compound  symmetry  system  measured  theory  remark  net magnetic moment [μB per atom]
LiCrO2  C2/m, no. 12  -0.75% biaxial strain in the (001) plane  -  PBEsol  -  0.00
V4Cd5O12  C2/c, no. 15  -  -  LDA  -  0.28
GeTiSe3  R-3  at 1.5 GPa  -  HSE06+D3(BJ)  doubtful: a missing or small moment may come from starting with too little spin, or none  0.00
Gd2YMn4Sn4  Immm  -  -  MS0  not the ground state  2.66
NpIr2Si2  P4/nmm, no. 129  +2.25% uniaxial strain along [001], other dimensions held  -  r2SCAN+SOC  not the ground state  0.71
Ta5VCo10  Immm, no. 71  -1.5% biaxial strain in the (001) plane  -  HSE06  -  0.54
double perovskite Ba2FeMoO6  Fm-3m, no. 225  -  saturation moment per atom 0.36 μB (powder, SQUID magnetometry)  LAK  -  0.40
MnFe8Pt3  P2/m  -  -  HISS  not the ground state; doubtful: the cell isn't fully relaxed  2.55